r2SCAN meta-GGA predicts that Hf5Ti3Ta6 [Pm] has a volume per atom of 19.3 Å^3/atom.

DFT (PBEsol) gives Sn3Pb3S2Te4 [Pm] (uniaxial [100] strain of -1%) a volume per atom of 29.6 Å^3/atom.

r2SCAN meta-GGA predicts that Ta16Cu2Au2AlGa3 [I422] (P = 4.5 GPa) has a volume per atom of 16.6 Å^3/atom.

PET-OMat-S (machine-learned potential) gives rhombohedral lanthanum aluminate [R-3c] a volume per atom of 11.1 Å^3/atom. Experiment gives LaAlO3 (R-3c) a volume of 10.85 Å³/atom (diffraction).

GAM predicts that copper nitride (Cu3N) [Pm-3m] has a volume per atom of 15.1 Å^3/atom. Measurements on Cu3N (Pm-3m) find a volume of 13.87 Å³/atom (diffraction).

SOGGA predicts that CaYAu2Sn2 [P-3m1] has a volume per atom of 23.0 Å^3/atom.

r2SCAN+D3(BJ) gives C28H16S2 [P21/c] (P = 6 GPa) a volume per atom of 8.0 Å^3/atom. Measurements on C28H16S2 (P21/c) at ambient pressure find a volume of 10.14 Å³/atom (113 K, diffraction).

r2SCAN+D3(BJ) predicts that uranyl fluoride (UO2F2) [R-3m] has a volume per atom of 15.7 Å^3/atom. Experiment gives it a volume of 16.03 Å³/atom (diffraction).

r2SCAN+D3(BJ) gives NbMo3Se7Te [P3m1] (-2% biaxial strain parallel to (0001)) a volume per atom of 20.7 Å^3/atom.

SevenNet-l3i5 (machine-learned potential) gives Sn3Pb5O8 [I4mm] a volume per atom of 20.5 Å^3/atom.

r2SCAN meta-GGA gives Ti4Ru5Al [P4/mmm] (uniaxial [100] strain of +1.2%) a volume per atom of 14.3 Å^3/atom.

DFT-LDA predicts that KOsF6 [R-3] has a volume per atom of 13.2 Å^3/atom. Experimentally, it has a volume of 15.14 Å³/atom (diffraction).

r2SCAN meta-GGA predicts that PbGeAs2 [I-42d] has a volume per atom of 26.5 Å^3/atom.

DFT (PBEsol) predicts that Ta2Nb2CN3 [Cm] has a volume per atom of 10.5 Å^3/atom.

r2SCAN+D3(BJ) predicts that selenium (Se) [Cmme] (P = 3 GPa) has a volume per atom of 25.8 Å^3/atom. As measured, Se (P21/c) at ambient pressure has a volume of 30.28 Å³/atom (diffraction).

DFT (PBEsol) predicts that Sr3In2O6 [I4/mmm] (-0.75% biaxial strain parallel to (001)) has a volume per atom of 15.5 Å^3/atom.